PBEsol predicts that Ag5In3S4 (space group Cm) has a unit-cell parameter a of 8.480 Å, a lattice constant b of 7.166 Å, a c-axis length of 10.11 Å, a density of 5.608 g/cm³, a mean NN distance of 2.443 Å and a β (conventional cell) of 102.7 °.
PBE gives Sn2Na6S7 (space group C2/c) (-2.25% biaxial strain in the (100) plane) a unit-cell parameter a of 9.914 Å, a lattice constant b of 10.60 Å, a c-axis length of 15.04 Å, a density of 2.609 g/cm³, a mean NN distance of 2.579 Å and a shortest Sn–neighbor distance in the first coordination shell of 2.384 Å. Experimentally, Sn2Na6S7 (C2/c) has a = 9.395, b = 10.719, c = 15.671 Å (structure determination, on the paper's own axes).
PBE gives PtNi3Si4 (space group Pmc21) a unit-cell parameter a of 3.390 Å, a lattice constant b of 11.50 Å, a c-axis length of 5.332 Å, a density of 7.726 g/cm³, a mean NN distance of 2.318 Å and a shortest Ni–neighbor distance in the first coordination shell of 2.288 Å.
PBE+U gives ZrNi3K2F12 (space group R-3m) a unit-cell parameter a of 7.332 Å and a c-axis length of 19.25 Å.
PBEsol predicts that Zn6PrLaSi4 (space group P6/mmm) has a unit-cell parameter a of 5.460 Å, a c-axis length of 8.026 Å, a density of 6.287 g/cm³, a mean NN distance of 2.648 Å, a shortest Zn–neighbor distance in the first coordination shell of 2.543 Å and a distance from Zn to its farthest first-shell neighbor of 2.730 Å.
PBEsol gives Cd5S3Se2 (space group R3m) (-0.75% uniaxial strain along [0001]) a unit-cell parameter a of 4.206 Å, a c-axis length of 51.05 Å, a density of 5.200 g/cm³, a mean NN distance of 2.551 Å, a shortest S–neighbor distance in the first coordination shell of 2.520 Å and a distance from S to its farthest first-shell neighbor of 2.546 Å.
PBE predicts that ZrHfSi2O8 (space group I-4m2) has a unit-cell parameter a of 6.661 Å, a c-axis length of 6.019 Å, a density of 5.644 g/cm³, a mean NN distance of 1.723 Å, a shortest Zr–neighbor distance in the first coordination shell of 2.149 Å and a distance from Zr to its farthest first-shell neighbor of 2.284 Å.
PBEsol predicts that V2FeCuO7 (space group C2) (+0.8% biaxial strain in the (010) plane) has a unit-cell parameter a of 6.407 Å, a lattice constant b of 8.243 Å, a c-axis length of 5.060 Å, a density of 4.276 g/cm³, a mean NN distance of 1.767 Å and a shortest Fe–neighbor distance in the first coordination shell of 1.938 Å.
PBE gives ZnCd2CaO4 (space group Pm) (Pm order with 46% unlike pairs) a unit-cell parameter a of 5.681 Å, a lattice constant b of 3.610 Å, a c-axis length of 6.243 Å, a density of 5.114 g/cm³ and a mean NN distance of 2.115 Å.
PBEsol gives ZrTiO4 (space group P21/c) a unit-cell parameter a of 5.608 Å, a lattice constant b of 4.745 Å, a c-axis length of 5.621 Å, a density of 4.899 g/cm³, a mean NN distance of 1.968 Å and a β (conventional cell) of 113.0 °. When ZrTiO4 (orthorhombic, Pbcn) is measured, the density is 5.06 g/cm³.
PBEsol predicts that ScNbO4 (space group P-4m2) (at 6 GPa) has a unit-cell parameter a of 3.455 Å, a c-axis length of 5.074 Å, a density of 5.534 g/cm³, a mean NN distance of 1.998 Å, a shortest Nb–neighbor distance in the first coordination shell of 1.965 Å and a distance from Nb to its farthest first-shell neighbor of 1.965 Å.
PBEsol predicts that MoVSi (space group P-62m) (at 3 GPa) has a unit-cell parameter a of 6.771 Å, a c-axis length of 3.098 Å, a density of 7.088 g/cm³ and a mean NN distance of 2.480 Å.